DFT results

- CaLaIrCu (space group Amm2): r2SCAN V/N 23.5 Å³/atom
- AgGeBi (space group P3m1): RPA@r2SCAN (remark: doubtful: it includes the strain energy of another functional's geometry) E_form 0.34 eV per atom
- YAgSn (space group F4̄3m, #216): PET-OMat-S (machine-learned potential) E_form -0.56 eV per atom
- AgAuGa₂Se₄ (space group I4̄, #82): HISS+SOC computed band gap 1.21 eV
- KSnAs (space group R3m): HSE06 computed smallest direct gap 1.061 eV
- ZrMo2O8 (space group Pmn21), +2% uniaxial strain along [001]: r2SCAN (remark: without LO-TO splitting) highest phonon wavenumber at q = 0 (without LO–TO splitting) 1013 cm^-1
- Ag₂CdSiSe₃Te (space group Cm, #8), -3% (100) biaxial strain: SOGGA strain energy per atom 8.384 meV/atom, mean in-plane stress σ_∥ (positive = tensile) -1.607 GPa
- MgZn₃TeSe₃ (space group Pm, #6): PBEsol (remark: doubtful) direction-averaged hole mass m_h (harmonic mean) 0.471 m₀
- V2GaC (space group P63/mmc), +3.6% uniaxial strain along [11-20], other dimensions held: HSE06 computed band gap 0.00 eV
- Ge2TeSe4S2 (space group C2), -3% uniaxial strain along [010]: r2SCAN+rVV10 (remark: without LO-TO splitting) highest phonon wavenumber at q = 0 (without LO–TO splitting) 326 cm^-1
- Ti₃Au (space group P4/mmm, #123): r2SCAN lattice constant a 2.962 Å, unit cell dimension c 7.759 Å, density ρ 8.309 g cm⁻³, average distance from each atom to its closest neighbor 2.854 Å, shortest center-to-vertex distance in the Au coordination polyhedron 2.854 Å, maximum first-shell bond length around gold 2.962 Å
- CaY₄Se₇ (space group Cm, #8): PBEsol (remark: doubtful) static ε_r 19.2
- HfCo4Pt (space group F-43m): r2SCAN E_form -0.35 eV per atom
- SrMoO₄ (space group P4/nbm, #125): PET-MAD-S 1.6+D3(BJ) (machine-learned potential) V/N 14.3 Å³/atom; vs lab value: SrMoO4 (I41/a): volume 14.64 Å³/atom (298 K, diffraction)
- AuAlSe2 (space group P42/m), on the lattice of AgAlSe2: r2SCAN (remark: doubtful: two programs disagree under PBEsol) ⟨d⟩ from the Au site to its 2 NNs 2.437 Å
- TiGeO4 (space group P2/c): r2SCAN lowest zone-center optical phonon frequency (negative if imaginary) 166.2 cm^-1, Tr(κ_L)/3 at 300 K 10.35 W/(m K), average lattice thermal conductivity of the isotopically pure crystal at 300 K 10.46 W/(m K)
- NaBiSSe (space group R3m, #160): DSH computed smallest direct gap 2.229 eV
- MgY₂N (space group P6₃/mmc, #194): HSE06 (remark: doubtful: it includes the strain energy of another functional's geometry) E_form -0.86 eV per atom
- BaMg₄Ga₂Sn (space group P4/mmm, #123): PBEsol bulk modulus K 42 GPa
- 3R-AgInO₂, uniaxial [11̄00] strain of +2.4%: QSGW computed smallest direct gap 3.376 eV; vs lab value: unstrained AgInO2 (3-layer polytype, R-3m): smallest direct gap 3.0 eV (powder, diffuse reflectance)
- Pt₂Ag₅ (space group C2/m, #12): PET-OMat-S (machine-learned potential) (remark: without LO-TO splitting) highest phonon wavenumber at q = 0 (without LO–TO splitting) 162 cm^-1
- InGa2AlP4 (space group I-4): r2SCAN lowest zone-center optical phonon frequency (negative if imaginary) 99.84 cm^-1
- ScAlO₃ (space group R32, #155): PET-OMAD-S (machine-learned potential) bulk modulus K 206 GPa; vs lab value: ScAlO3 (orthorhombic perovskite, Pnma): bulk modulus 232 GPa (298 K)
- Sc₂ZrZn₆ (space group P6/mmm, #191): MACE-MPA-0 (machine-learned potential) lowest zone-center optical phonon frequency (negative if imaginary) 95.96 cm^-1